Task: estimate the r2SCAN result for HfW2Ge3Si3 [I4mm].
Answer: density of states within about 0.2 eV of the Fermi energy 0.218 states/eV per atom

Task: estimate the LDA result for HfTiB2 [Pmc21] (uniaxial strain ∥ [100]: +2%).
Answer: density of states within about 0.2 eV of the Fermi energy 0.514 states/eV per atom

Task: estimate the PBEsol result for CsCl-type TaRu (remark: doubtful: the cell is unstable against strain in DFT).
Answer: elastic constant C11 141.0 GPa, elastic constant C12 336.5 GPa and elastic constant C44 91.70 GPa

Task: estimate the LDA result for SnSi2Ge3 [I-4m2] (under biaxial strain of +1.5% in the (001) plane) (remark: doubtful: the gap is so narrow that the bands may be crossed or inverted).
Answer: calculated min. direct gap 0.086 eV

Q: What does PBEsol give for AlPb2TaO6 [Pmm2] (using the ScPb2TaO6 cell parameters) (remark: doubtful)?
A: The directionally averaged hole effective mass (harmonic mean) is 0.650 m0.

Task: estimate the LDA result for BaSrZr2O6 [Amm2] (-0.75% uniaxial strain along [010]).
Answer: effective mass of electrons 0.50 m0

Task: estimate the rSCAN result for GaAlSb2 [P-4m2].
Answer: calculated min. direct gap 0.890 eV

Q: What does LDA give for SbB2N3 [C2/m] (remark: doubtful: it includes the strain energy of another functional's geometry)?
A: The enthalpy of formation is -0.70 eV per atom.

Q: What does PBE give for Cd2SSe [P3m1] (uniaxial strain ∥ [0001]: +1%) (remark: doubtful)?
A: The mean electronic dielectric constant ε_∞ is 7.227.

Q: What does PBE+D3(BJ) give for NbW3SSe7 [P3m1] (remark: doubtful)?
A: The density of states within about 0.4 eV of the Fermi energy is 0.217 states/eV per atom.

Task: estimate the PBE+U result for Eu5Cl2Br8 [P4/n].
Answer: enthalpy of formation -2.54 eV per atom

Task: estimate the MACE-MPA-0 (machine-learned potential) result for Ir2PtCuAl8 [C222] (+2.4% uniaxial strain along [001]).
Answer: atomic volume 15.9 Å³/atom

Q: What does MS2 give for a nanosheet of HfSnS2Se2 (uniaxial ΔL/L_0 = +2% along the in-plane direction orthogonal to a shortest lattice vector) (remark: doubtful)?
A: The IP is 6.25 eV.

Q: What does CHGNet 0.3.0 (machine-learned potential) give for cubic GeTe [Fm-3m]?
A: The atomic volume is 27.2 Å³/atom.
In the lab, GeTe (Fm-3m) shows a volume of 27.27 Å³/atom (diffraction).

Task: estimate the PBEsol result for Ni8Ge3Si [Pmm2].
Answer: density of states within about 0.4 eV of the Fermi energy 0.550 states/eV per atom

Task: estimate the PBE result for Li2TaNbO6 [R-3] (+2% biaxial strain in the (10-10) plane).
Answer: atomic volume 11.2 Å³/atom

Q: What does r2SCAN give for Pt2LaZn [P4/mmm] (remark: without LO-TO splitting)?
A: The highest-frequency Γ mode without LO–TO splitting is 166 cm-1.

Q: What does WC give for B4N3P [P-6m2] (remark: doubtful: the gap is so narrow that the bands may be inverted)?
A: The effective mass of electrons is 0.06 m0.

Task: estimate the PBEsol result for KIn2Cl3 [Immm].
Answer: directionally averaged hole effective mass (harmonic mean) 0.602 m0

Task: estimate the PBE0@PBE result for MgZn3O4 [Pm].
Answer: calculated min. direct gap 3.694 eV
In experiments on MgZn3O4 (alloy, P63mc), the band gap is 3.83 eV (film, optical absorption).

Q: What does PBEsol give for antipolar orthorhombic hafnia?
A: The atomic volume is 11.3 Å³/atom.
When it is measured, the volume is 11.04 Å³/atom (diffraction).

Task: estimate the PBEsol result for α-tungsten(VI) oxide [P4/nmm].
Answer: elastic constant C33 248.8 GPa, elastic constant C44 59.80 GPa, Voigt-Reuss-Hill Poisson ratio ν_VRH 0.272, aggregate compressional wave velocity V_P 6.836 km/s, v_t (polycrystal) 3.826 km/s and Debye characteristic temperature from elastic data 526.8 K
Experiment gives WO3 (phase not stated) a Debye temperature of 380 K (1 to 55 K, calorimetric, heat capacity).

Q: What does PBE give for La2CoSnO6 [Fm-3m]?
A: The magnetic moment is 0.29 Bohr magnetons per atom.

Q: What does PBEsol give for Ru2CoCu [Pmmm] (under biaxial strain of -3% in the (001) plane) (remark: doubtful)?
A: The density of states within about 0.2 eV of the Fermi energy is 1.380 states/eV per atom, the mean carrier speed at the Fermi energy is 2.981 10⁵ m/s, the strain energy is 25.96 meV per atom and the average in-plane stress (tensile positive) is -11.36 GPa.

Q: What does rev-vdW-DF2 give for AlB3N3P [Imm2] (at 4.5 GPa)?
A: The atomic volume is 10.5 Å³/atom.

Task: estimate the PBE+D3(BJ) result for Sb2SSeI2 [Pmn21].
Answer: distance from I to its farthest first-shell neighbor 3.145 angstrom

Q: What does TPSS give for W7Mo [P-4m2] (uniaxial strain ∥ [110]: -1%) (remark: doubtful)?
A: The density of states within about 0.2 eV of the Fermi energy is 0.394 states/eV per atom.

Q: What does r2SCAN give for a nanosheet of WTeSe (remark: without LO-TO splitting)?
A: The highest-frequency Γ mode without LO–TO splitting is 283 cm-1.

Task: estimate the PBEsol result for 4H-germanium.
Answer: a-axis lattice constant 4.017 angstrom, lattice parameter c 13.16 angstrom, calculated density 5.245 g cm⁻³, average nearest-neighbour interatomic distance 2.458 angstrom, d_min(Ge–first shell) 2.454 angstrom and distance from Ge to its farthest first-shell neighbor 2.478 angstrom
When it is measured, a = 3.99, c = 13.107 Å (4-layer polytype, powder X-ray diffraction refinement). When Ge (fcc, Fd-3m) is measured, the density is 5.32 g/cm³ (293 K).

Task: estimate the HSE06 result for HfZrGe2O8 [C222].
Answer: calculated min. direct gap 4.492 eV

Task: estimate the PBE result for ZrSiO4 (zirconium silicate) [I41/amd].
Answer: atomic volume 11.2 Å³/atom
In experiments on ZrSiO4 (I41/amd), the volume is 10.94 Å³/atom (diffraction).

Q: What does HSE06@PBE give for Cs2AuInCl6 [Pmn21] (at 4 GPa)?
A: The calculated energy band gap is 2.18 eV.